Calculated properties

Within r2SCAN+rVV10, AgCuAl2Te2Se2 (space group C2) is found to have a cell volume per atom of 25.6 A^3/atom.
Ba5BiIr4O18 (space group P1) was studied in r2SCANh, where its cell volume per atom equals 15.6 A^3/atom.
Within HSE06 hybrid DFT, Mn16PdCr7O32 (space group P1) is found to have a cell volume per atom of 10.9 A^3/atom.
Within GGA-PBEsol, ZrMnFe (space group Amm2) is found to have a cell volume per atom of 13.7 A^3/atom.
Within r2SCAN meta-GGA, ScAgIn2 (space group P4/mmm) is found to have a cell volume per atom of 21.0 A^3/atom.
Within r2SCAN+D4, Bi3SbSe6 (space group P21/m) is found to have a cell volume per atom of 29.5 A^3/atom.
Ba3SeO6 (space group C2/m) was studied in r2SCAN meta-GGA, where its cell volume per atom equals 15.8 A^3/atom.
Within r2SCAN meta-GGA, Li3GaSiO5 (space group Pna21) is found to have a cell volume per atom of 10.1 A^3/atom.
GeC6P2H18Cl4 (space group P21/c) was studied in r2SCAN+rVV10, where its cell volume per atom equals 11.0 A^3/atom.
As measured, KCuTe (P63/mmc) has a volume of 28.57 Å³/atom (diffraction). Within HSE06 hybrid DFT, KCuTe (space group P63/mmc) is found to have a cell volume per atom of 29.3 A^3/atom.
In the lab, TiO2 (P42/mnm) shows a volume of 10.41 Å³/atom (diffraction). α-PbO2-type titanium dioxide was studied in r2SCAN+rVV10, where its cell volume per atom equals 10.2 A^3/atom.
Zn7Ni8CoO16 (space group R-3m) was studied in r2SCAN+U, where its cell volume per atom equals 9.4 A^3/atom.